Simulation summary

Task: estimate the r2SCAN+U result for La2Mn7O10 in I-4m2.
Answer: largest atomic moment 4.01 μB, magnetisation 0.22 T and lead of parallel spins over the best other order -157 meV per magnetic atom

Task: estimate the r²SCAN result for ScFeCo in Imma.
Answer: largest atomic moment 2.65 μB, magnetisation 0.84 T and size of the spin polarisation at Fermi level 32 %

Task: estimate the r²SCAN result for Sr₂CrRuO₆ in P4/mmm.
Answer: largest atomic moment 1.89 μB, magnetisation 0.00 T, size of the spin polarisation at Fermi level 0.0 % and lead of parallel spins over the best other order -51.3 meV per magnetic atom

Q: What does r²SCAN give for ZrFe5 in F-43m?
A: The largest atomic moment is 3.13 μB, the magnetisation is 1.68 T, the size of the spin polarisation at Fermi level is 34 % and the lead of parallel spins over the best other order is 218 meV per magnetic atom.

Task: estimate the GGA-PBE result for quaternary Heusler MnCoNiSn in F-43m.
Answer: largest atomic moment 3.44 μB, magnetisation 1.09 T, size of the spin polarisation at Fermi level 54 % and lead of parallel spins over the best other order 52 meV per magnetic atom
Experiment gives it a saturation moment per atom of 1.2 μB (5 K, magnetisation isotherm to 50 kOe).

Task: estimate the r²SCAN result for CrFeAl₂ in Fm-3m.
Answer: largest atomic moment 3.03 μB, magnetisation 0.74 T, size of the spin polarisation at Fermi level 37 % and lead of parallel spins over the best other order 52 meV per magnetic atom

Task: estimate the r²SCAN result for h-YMnO₃ in P6₃cm (remark: the magnetic order is undecided).
Answer: largest atomic moment 3.17 μB, magnetisation 0.25 T and lead of parallel spins over the best other order -39.4 meV per magnetic atom
Experiment gives it an ordered moment of 3 μB (hexagonal ferroelectric, for Mn, neutron diffraction). Experiment gives YMnO3 (hexagonal, P63cm) a saturation moment per atom of 0.04 μB (in a saturating field, average per Mn over oxygen-deficient strained film on Al2O3 with coexisting ferromagnetic and antiferromagnetic regions, SQUID magnetometry).

Task: estimate the r²SCAN result for Rb₃In₂CrO₆ in R-3m (remark: the magnetic order is undecided).
Answer: largest atomic moment 2.58 μB, magnetisation 0.20 T and lead of parallel spins over the best other order 0.0 meV per magnetic atom